Simulation summary

Within GGA-PBE, orthorhombic Cd2Zn2Se3Te (Pmm2) is found to have a bulk modulus K of 47 GPa.

trigonal Te (P3_221) was studied in LDA (remark: without LO-TO splitting), where its highest-frequency Γ mode without LO–TO splitting equals 124 cm^-1. In the lab, it shows a highest zone-centre phonon of 141 cm⁻¹ (Raman at room temperature).

Within SCAN, tetragonal CaCdO2 (P4/mmm) (remark: doubtful: it includes the strain energy of another functional's geometry) is found to have a heat of formation of -2.3 eV atom⁻¹.

Within GGA-PBE, tetragonal Cu2InGaSe4 (I-4) is found to have a mean atomic volume of 24 A^3/atom.

cubic Cs2CuGaCl6 (Fm-3m) was studied in GGA-PBE (remark: doubtful), where its density of states within about 0.2 eV of the Fermi energy equals 0.135 states/eV per atom.

rhombohedral ReSTe (R3m) was studied in PBE+D3(BJ), where its lowest zone-center optical phonon frequency (negative if imaginary) equals 104.6 cm^-1.

rhombohedral ordered Ge0.7Si0.3 (R3m) (under biaxial strain of +0.8% in the (10-10) plane) was studied in GFN1-xTB (tight binding), where its strain energy equals 1.276 meV atom⁻¹ and its avg. in-plane stress (+ = tension) equals 1.066 GPa.

tetragonal InLiO (P4/mmm) (at 7.5 GPa) was studied in GGA-PBEsol, where its mean atomic volume equals 12 A^3/atom.

hexagonal InBC (P-6m2) was studied in LDA, where its mean atomic volume equals 12 A^3/atom.

Within PBE+D3(BJ), strontiofluorite (SrF2) (under biaxial strain of +1.5% in the (001) plane) is found to have an effective mass of electrons of 0.52 mₑ.

cubic Mg3As2 (Pn-3m) (constrained to the Mg3P2 lattice) was studied in GGA-PBE, where its average nearest-neighbor distance equals 2.607 angstrom and its mean As-site bond distance (CN = 6) equals 2.607 angstrom.

Within PET-MAD-S 1.6 (machine-learned potential), monoclinic In2CuSn (P2_1/m) is found to have a mean atomic volume of 22 A^3/atom.

Within GGA-PBEsol, LaOCl (P4/nmm) is found to have a mean atomic volume of 19 A^3/atom. Experiment gives it a volume of 19.47 Å³/atom (293 K, diffraction).

tetragonal In2BiF (P4/nmm) (under biaxial strain of -2.4% in the (001) plane) was studied in r²SCAN+rVV10, where its theoretical band-gap energy equals 0.0 eV.

orthorhombic ZrSb2 (Fddd) was studied in PET-OMAD-S (machine-learned potential), where its heat of formation equals -0.5 eV atom⁻¹.

rhombohedral Ni4FeRu3 (R-3m) (at 5 GPa) was studied in GGA-PBE, where its density of states within about 0.2 eV of the Fermi energy equals 1.445 states/eV per atom, its spin polarisation near the Fermi level equals -12.88 % and its maximum local spin moment equals 2.430 μB.

NaCl-type AgI (under biaxial strain of +1.6% in the (001) plane) was studied in GLLB-SC, where its theoretical lowest direct bandgap equals 2.813 eV. In the lab, unstrained AgI (P63mc) shows a band gap of 2.8 eV.

hexagonal Tl2Se (P6_3/mmc) (at 0.5 GPa) was studied in GGA-PBE, where its mean atomic volume equals 30 A^3/atom.

PbSrSn2O6 (P4/mmm) was studied in r²SCAN, where its mean atomic volume equals 13 A^3/atom.

HfZrO4 (Pmmn) (+1.6% biaxial strain in the (001) plane) was studied in GGA-PBE, where its strain energy equals 9.232 meV atom⁻¹ and its avg. in-plane stress (+ = tension) equals 8.314 GPa.

Within rev-vdW-DF2, rhombohedral PbSiPAs (R3m) (at 4 GPa) is found to have a lattice parameter a of 3.366 angstrom, a c lattice constant of 26.92 angstrom, a density of 6.432 g/cm3, an average nearest-neighbor distance of 2.409 angstrom, a minimum first-shell distance around P of 2.230 angstrom and a maximum first-shell bond length around phosphorus of 2.230 angstrom.

rhombohedral Al2NP (R3m) was studied in PBE0, where its theoretical lowest direct bandgap equals 0.875 eV.

cubic InN (F-43m) was studied in GGA-PBE, where its mean atomic volume equals 16 A^3/atom. Experimentally, InN (P63mc) has a volume of 15.39 Å³/atom (diffraction).

Within GGA-PBEsol, monoclinic ordered Hf0.25Ti0.75O2 (C2/m) (remark: doubtful) is found to have an effective mass of electrons of 0.91 mₑ.